manganoblödite (Na2Mn(SO4)2·4H2O): calculated and measured properties

Volume
- calculated, r²SCAN+U: 10.08 Å³/atom
- experiment: 10.22 Å³/atom (293 K, diffraction)